Computed values

formula	symmetry	system	method	remark	result	measured
LiNi₃	Pm3̄m	-	DFT (LDA)	-	DOS within ~0.4 eV of E_F 1.239 states/eV per atom; largest single-site spin moment (m_max) 0.000 μB	-
In5GaP4Sb2	C222	+1% uniaxial strain along [010], other dimensions held	DFT-HSE06	-	average nearest-neighbor distance ⟨d_NN⟩ 2.558 angstrom; distance from indium to the closest atom in its first coordination shell 2.583 angstrom; distance from indium to the furthest atom in its first coordination sphere 2.779 angstrom	-
BTaO4	F-43m	-	DFT-PBEsol	-	G_H 36.56 GPa; isotropic Young's modulus in the Voigt–Reuss–Hill (VRH) scheme 100.7 GPa; elastic stiffness constant C11 171.0 GPa; elastic stiffness constant C12 120.3 GPa; elastic stiffness constant C44 46.79 GPa	-
Ga₂AlIn₂N₅	R3m	-	DFT-r2SCAN	without LO-TO splitting	highest phonon wavenumber at q = 0 (without LO–TO splitting) 797 cm-1	-
Ba2VO4	I4/mmm	+3% biaxial strain in the (100) plane	vdW-DF2	-	magnetization M 0.1 Bohr magnetons per atom	-
AgInC₄N₄	P4̄3m	at p = 6 GPa	DFT (LDA)	-	volume 22 Å³ per atom	-
YBiO₄	C2/c	-	DD-r2SCANH	-	theoretical E_g (direct) 2.808 eV	-
In₂Ga₂PSbAsN	Pm	-	DFT-PBEsol	-	bulk modulus B 68 GPa	-
In2S3	R-3c	-0.5% biaxial strain in the (10-10) plane	DD-r2SCANH	-	theoretical E_g (direct) 2.049 eV	unstrained In2S3 (β, I41/amd): smallest direct gap 2.03 eV (300 K, optical)
HfS₃ (hafnium trisulfide)	P2₁/m	+4.5% [010] uniaxial strain, lateral dimensions fixed	TASK	-	theoretical E_g (direct) 2.186 eV	HfS3 (monoclinic ZrSe3-type, P21/m): smallest direct gap 2.3 eV (nanostructure, UV-vis-NIR absorption)
Ta₂MoAsP₂	Amm2	-	DFT-PBEsol	-	formation enthalpy -0.8 eV atom⁻¹	-
ZrNi₂P₂	I4/mmm	-	DFT-HSE06	without LO-TO splitting	highest phonon wavenumber at q = 0 (without LO–TO splitting) 487 cm-1	-
GaB₂NAs₂	P3m1	-	DFT-PBEsol	-	volume 13 Å³ per atom	-
Ge3Sc2SeTe5	R3m	-	r2SCAN+rVV10	-	volume 28 Å³ per atom	-
BaPtSb₂	P2/m	-	DFT-r2SCAN	-	density 8.052 g/cm3; average nearest-neighbor distance ⟨d_NN⟩ 2.817 angstrom; unit-cell parameter a 5.218 angstrom; lattice constant b 4.312 angstrom; lattice parameter c 5.499 angstrom; conventional-cell β 106.3 degrees	-
zinc-blende magnesium selenide	-	(001) in-plane biaxial strain of +1.5%	RS-DDH	-	theoretical band gap E_g 4.1 eV	unstrained MgSe (zinc blende, F-43m): band gap 4.05 eV (300 K)
RuNiCuAl2	I4mm	+2.4% uniaxial strain along [110], other dimensions held	DFT-r2SCAN	-	average nearest-neighbor distance ⟨d_NN⟩ 2.513 angstrom; distance from nickel to the closest atom in its first coordination shell 2.493 angstrom; distance from nickel to the furthest atom in its first coordination sphere 2.995 angstrom	-
K₂InBiCl₆	R3	strained +1.12% in shear between [112̄0] and [0001]	DFT-r2SCAN	-	average nearest-neighbor distance ⟨d_NN⟩ 2.844 angstrom; distance from indium to the closest atom in its first coordination shell 3.058 angstrom; distance from indium to the furthest atom in its first coordination sphere 3.198 angstrom	-
InGa4Sb5	R3m	at 1.5 GPa	HSE12s	-	theoretical band gap E_g 0.7 eV	-
Sc2PtGa3	P3m1	-	DFT-PBEsol	without LO-TO splitting	highest phonon wavenumber at q = 0 (without LO–TO splitting) 254 cm-1	-
TiSe2	Pbcn	-1.6% biaxial strain in the (001) plane	DFT-r2SCAN	-	unit-cell parameter a 5.635 angstrom; lattice constant b 7.264 angstrom; lattice parameter c 6.330 angstrom; density 5.275 g/cm3; average nearest-neighbor distance ⟨d_NN⟩ 2.460 angstrom; distance from titanium to the closest atom in its first coordination shell 2.460 angstrom	unstrained TiSe2 (hexagonal, P-3m1): density 5.26 g/cm³
1T-titanium disulfide	P3̄m1	strained +2.4% in shear between [11̄00] and [112̄0]	GFN1-xTB (tight binding)	-	DOS within ~0.2 eV of E_F 1.661 states/eV per atom; average Fermi velocity 0.492 10⁵ m/s; total energy per atom referenced to zero strain 1.420 meV atom⁻¹; stress in shear 1.093 GPa	-
ScCu2YO4	P-3m1	on the lattice of ScCu2InO4	v2-sregTM	-	theoretical E_g (direct) 2.434 eV	-
Ca₂MgF₆	I4/mmm	-	DFT-PBEsol	without LO-TO splitting	highest phonon wavenumber at q = 0 (without LO–TO splitting) 640 cm-1	-